{"compound": "Bi2Os2O7", "space_group": "Fd-3m", "system": "-0.75% biaxial strain in the (001) plane", "method": "r2SCAN", "volume [Å³/atom]": 12.6}
{"compound": "trigonal Se", "space_group": "P3_121, No. 152", "method": "PBE", "elastic constant C33 [GPa]": 72.72, "elastic constant C44 [GPa]": 13.84, "Poisson's ratio (Hill average)": 0.224, "longitudinal speed of sound in a polycrystal [km/s]": 2.117, "transverse speed of sound in a polycrystal [km/s]": 1.263, "elastic Debye temperature [K]": 135.6, "expt.": "C33 = 74.1 GPa, C44 = 18.3 GPa (single crystal), Poisson's ratio = 0.27 (trigonal, isotropic value calculated from elastic data), longitudinal speed of sound = 3350 m/s (293 K), Debye temperature = 150 K (hexagonal, determined at low temperature); Se (amorphous): transverse speed of sound = 0.96 km/s (290 K)"}